crystal  symmetry  case  functional  remark  result  measured
tetragonal Zn5Se4Te  I-4m2  -  GGA-PBE  -  average volume per atom 25 Å^3/atom  -
hexagonal LaMn3Si2  P6/mmm  spin polarisation off  GGA-PBEsol  -  cell parameter a 5.197 angstrom; length of lattice vector c 3.731 angstrom; density ρ 6.848 g/cc; nearest-neighbor distance averaged over all atoms 2.495 angstrom  -
orthorhombic HfZr3Se8  Cmmm  -  GGA-PBEsol  -  density ρ 6.554 g/cc; nearest-neighbor distance averaged over all atoms 2.803 angstrom; cell parameter a 9.185 angstrom; b 13.04 angstrom; length of lattice vector c 4.587 angstrom; average Se-site bond length (4 nearest neighbors) 2.815 angstrom  -
rhombohedral Ag3BO3  R32  -1.2% [0001] uniaxial strain  PET-OMat-S (machine-learned potential)  -  average volume per atom 14 Å^3/atom  unstrained Ag3BO3 (R32): volume = 13.59 Å³/atom (diffraction)
Sn3GeSi2N8  Pm  +0.75% biaxial strain in the (010) plane  GGA-PBEsol  -  computed smallest valence-to-conduction band gap at the same k-point 1.060 eV  -
MoWS4  P-6m2  -  GLLB-SC  doubtful  CBM effective mass 0.62 m_e  -
monoclinic Zr2Nb2WRe  C2/m  -  SevenNet-l3i5 (machine-learned potential)  -  arithmetic mean of the Voigt and Reuss shear moduli 42.99 GPa; Young's modulus E in the Hill approximation 120.1 GPa  -
orthorhombic KLaTi2O6  Pmm2  -  HSE06 hybrid DFT  -  computed band gap 3.3 eV  -
trigonal GaVC2  P3m1  -  RPBE  -  computed band gap 0.0 eV  -
L12 ScPt3  Pm-3m  -  GGA-PBE  -  average volume per atom 16 Å^3/atom  volume = 15.50 Å³/atom (diffraction)
Ge3S2Te3Se  -  2D sheet  DFT-LDA  doubtful  vacuum work function 5.1 eV  -
hexagonal HfReS2Se2  P-6m2  biaxially strained by +1.2% in the (0001) plane  rev-vdW-DF2  -  density of electronic states g(E) within roughly 0.2 eV on either side of the Fermi level 0.407 states/eV per atom; E(ε) − E(0) 3.935 meV/atom; direction-averaged in-plane stress σ_ip (positive for tension) 2.545 GPa  -
monoclinic Ga3AlSb4  Cm  ordering with Cm symmetry, 46% of pairs unlike  PET-OMAD-S (machine-learned potential)  -  average volume per atom 29 Å^3/atom  -
CdAlGaS4  I-4  -2% biaxial strain in the (110) plane  HSEsol  -  computed band gap 3.4 eV  -
Rb2TeI6  Fm-3m  -  GGA-PBEsol  -  average volume per atom 42 Å^3/atom  -
rhombohedral CdGa5P4  R3m  -  GFN1-xTB (tight binding)  without LO-TO splitting  maximum zone-center phonon frequency (no LO-TO splitting) 312 1/cm  -